DFT results

RuNiGe2 (P21), (001) slab, 9.5 Å film by PBE → work function 4.32 eV
ScAu2 (I4/mmm), (100) slab, 7.0 Å film by MACE-MPA-0 (machine-learned potential) → surface energy 1.38 J/m2
SnSi5 (P-3m1), B_Si (site 4 of 5), 1 in 30 by r2SCAN → density of states within about 0.4 eV of the Fermi level 0.068 states/eV per atom
SnGeSb2Te5 (Cm), V_Sn⁰, 36-atom cell by r2SCAN → calculated gap between filled and empty levels 0.000 eV
ordered Sn0.5Si0.5O2 (P2), Li_i⁰, 36-atom cell, from the pure elements by SCAN (remark: doubtful: it includes the strain energy of another functional's geometry) → defect formation energy -2.22 eV
In2GaP3 (I-4m2), (100) surface, 4.0 Å film by PBE → calculated band gap 1.62 eV
Zr3Al (Pm-3m) by PBEsol → volume 20.3 Å³/atom; vs experimental value: volume 21.18 Å³/atom (diffraction)
CoPdSi2 (P21), (100) surface, 13.8 Å film by PBE → density of states within about 0.2 eV of the Fermi level 0.478 states/eV per atom
SnSTe (Pm), nanosheet, 1 layer by PBE+D3(BJ) → density of states within about 0.2 eV of the Fermi level 0.305 states/eV per atom
VOCl (Pmmn), nanosheet, 1 layer by LDA+U → electron affinity 5.20 eV
ordered Sn0.75Ge0.25O2 (Cmmm), V_Sn⁰ (site 1 of 2), 24-atom cell by vdW-DF-C09 → net spin moment of the cell 3.982 μB, largest spin moment on one atom 0.711 μB
CsBaI3 (Pnma), (010) slab, 10.5 Å film by r2SCAN → mean distance to the nearest neighbour 3.466 Å, distance between the film's outermost nuclei 9.001 Å, shortest distance between two atoms 3.305 Å